TiFe4In (space group F-43m) by DFT (PBEsol) (remark: doubtful) => mean density of states in a window of roughly ±0.2 eV centred on E_F 0.690 states/eV per atom, spin polarization near the Fermi level 6.95 %, G_H 88.83 GPa, E_VRH 228.5 GPa, elastic modulus C11 278.4 GPa, elastic modulus C12 127.8 GPa
ordered Tl2Se2.5Te0.5 (space group I4/m) by MS1 => mean density of states in a window of roughly ±0.2 eV centred on E_F 0.512 states/eV per atom
CdSr2RhO5 (space group Immm), -2.25% equibiaxial strain in (001), other strain components zero by DFT (PBEsol) => mean density of states in a window of roughly ±0.2 eV centred on E_F 0.232 states/eV per atom, strain energy 14.10 meV atom⁻¹, mean biaxial stress (tension positive) -7.313 GPa
In2Ga3As2Bi3 (space group Imm2), under biaxial strain of +1.5% in the (001) plane by DFT (PBEsol) => mean density of states in a window of roughly ±0.2 eV centred on E_F 0.115 states/eV per atom, strain energy 2.440 meV atom⁻¹, mean biaxial stress (tension positive) 0.891 GPa
MoMnSe4 (space group C2/m) by r2SCAN+rVV10 => mean density of states in a window of roughly ±0.2 eV centred on E_F 0.511 states/eV per atom, spin polarization near the Fermi level 11.65 %, maximum atom-resolved spin moment 3.314 μB
cubic perovskite SrFeO3 (space group Pm-3m), -1% biaxial strain in the (001) plane by HLE17 => mean density of states in a window of roughly ±0.2 eV centred on E_F 0.190 states/eV per atom, spin polarization near the Fermi level 13.02 %, maximum atom-resolved spin moment 3.396 μB [measured: unstrained SrFeO3 (cubic perovskite, Pm-3m): ordered moment 2.7 μB (for Fe, 77 K, stoichiometric, helical order)]
UFe4C4 (space group I4/m) by BEEF-vdW => mean density of states in a window of roughly ±0.2 eV centred on E_F 0.869 states/eV per atom, spin polarization near the Fermi level 39.64 %, maximum atom-resolved spin moment 1.159 μB
Co4Ga3Pb (space group P4/mmm) by DFT (PBEsol) => mean density of states in a window of roughly ±0.2 eV centred on E_F 0.618 states/eV per atom, spin polarization near the Fermi level -1.21 %, maximum atom-resolved spin moment 0.555 μB, orbital moment m_orb of the most strongly magnetic element 0.024 μB
Ir2PtNi (space group P4/mmm) by r2SCAN+rVV10 => mean density of states in a window of roughly ±0.2 eV centred on E_F 1.128 states/eV per atom, average v_F 3.995 10⁵ m/s
Nb6WSi (space group Pm-3) by BEEF-vdW => mean density of states in a window of roughly ±0.2 eV centred on E_F 0.736 states/eV per atom
TaNiGa (space group P-62m), +2% equibiaxial strain in (0001), other strain components zero by TM => mean density of states in a window of roughly ±0.2 eV centred on E_F 0.504 states/eV per atom
Pb2HfNbSe6 (space group P4/mmm) by r2SCAN meta-GGA => mean density of states in a window of roughly ±0.2 eV centred on E_F 0.406 states/eV per atom
Fe5Co4Pt (space group P4/mmm), +3.6% uniaxial strain along [001], other dimensions held by DFT-LDA => mean density of states in a window of roughly ±0.2 eV centred on E_F 0.836 states/eV per atom, spin polarization near the Fermi level -58.15 %, maximum atom-resolved spin moment 2.849 μB
V5InC2 (space group Immm), in the V5AlC2 lattice by HSEsol => mean density of states in a window of roughly ±0.2 eV centred on E_F 0.312 states/eV per atom
Sc3ZrNi2 (space group P4/mmm), in the Sc3ZrPd2 lattice by r2SCAN meta-GGA => mean density of states in a window of roughly ±0.2 eV centred on E_F 1.027 states/eV per atom
Hf6ZrTiN2 (space group P4/mmm) by DFT-LDA => mean density of states in a window of roughly ±0.2 eV centred on E_F 0.866 states/eV per atom
ZrNi3Ge2Si2 (space group Pm) by DFT (PBEsol) => mean density of states in a window of roughly ±0.2 eV centred on E_F 0.424 states/eV per atom, G_H 49.29 GPa, E_VRH 132.2 GPa, ν_VRH 0.341, longitudinal wave speed c_L in a polycrystal 5.397 km/s, transverse elastic wave velocity in the polycrystal 2.652 km/s
TiCoCuAl (space group F-43m) by revTPSS => mean density of states in a window of roughly ±0.2 eV centred on E_F 0.886 states/eV per atom, average v_F 2.477 10⁵ m/s
CoRhNi4Zn2C2 (space group I4/mmm) by rMS-RPBEl => mean density of states in a window of roughly ±0.2 eV centred on E_F 0.669 states/eV per atom
NbMoTe4 (space group R3m), at a pressure of 1.5 GPa by HSE06 hybrid DFT => mean density of states in a window of roughly ±0.2 eV centred on E_F 0.339 states/eV per atom
Nb2MoIr (space group P4/mmm) by OFR2 => mean density of states in a window of roughly ±0.2 eV centred on E_F 0.736 states/eV per atom, average v_F 4.093 10⁵ m/s
C11b NbSi2 by r2SCAN meta-GGA => mean density of states in a window of roughly ±0.2 eV centred on E_F 0.287 states/eV per atom, average v_F 7.316 10⁵ m/s, G_H 140.9 GPa, E_VRH 334.6 GPa, energy relative to the P6422 phase 118.1 meV atom⁻¹, ν_VRH 0.188 [measured: NbSi2 (P6222): shear modulus 153.2 GPa (single crystal, resonant ultrasound spectroscopy), Young's modulus 362.8 GPa; NbSi2 (P6422): Poisson's ratio 0.18 (single crystal, isotropic average of resonant ultrasound elastic constants)]
AuPd3 (space group Cmmm), at a pressure of 6 GPa by DFT (PBEsol) => mean density of states in a window of roughly ±0.2 eV centred on E_F 1.447 states/eV per atom, average v_F 2.854 10⁵ m/s
NbMo2S4Se2 (space group P3m1) by r2SCAN+D3(BJ) => mean density of states in a window of roughly ±0.2 eV centred on E_F 0.292 states/eV per atom
ScPd3B (space group Pm-3m), on the lattice of LaPd3B by PBEsol+SOC => mean density of states in a window of roughly ±0.2 eV centred on E_F 0.764 states/eV per atom
Sr2CuPd3P4 (space group P-4m2), under biaxial strain of +1.5% in the (001) plane by DFT (PBEsol) (remark: doubtful) => mean density of states in a window of roughly ±0.2 eV centred on E_F 0.375 states/eV per atom, strain energy 3.661 meV atom⁻¹
Zr2TaTe6 (space group C2/m), +4.5% shear strain between [100] and [010] by OFR2 => mean density of states in a window of roughly ±0.2 eV centred on E_F 0.466 states/eV per atom
Ca3Y (space group P4/mmm) by optB88-vdW => mean density of states in a window of roughly ±0.2 eV centred on E_F 1.931 states/eV per atom, average v_F 1.638 10⁵ m/s
half-Heusler URhSb by r2SCAN meta-GGA => mean density of states in a window of roughly ±0.2 eV centred on E_F 2.171 states/eV per atom, average v_F 0.668 10⁵ m/s, spin polarization near the Fermi level 99.08 %, G_H 36.44 GPa, E_VRH 99.57 GPa, elastic modulus C11 195.7 GPa
HfRh4Ag2Si (space group P4/mmm), in the HfRh4Zn2Si lattice by optB88-vdW => mean density of states in a window of roughly ±0.2 eV centred on E_F 0.559 states/eV per atom
NaSn2Te3 (space group Immm) by r2SCAN meta-GGA => mean density of states in a window of roughly ±0.2 eV centred on E_F 0.434 states/eV per atom
CaCu5As4 (space group P-3m1) by MVS => mean density of states in a window of roughly ±0.2 eV centred on E_F 0.416 states/eV per atom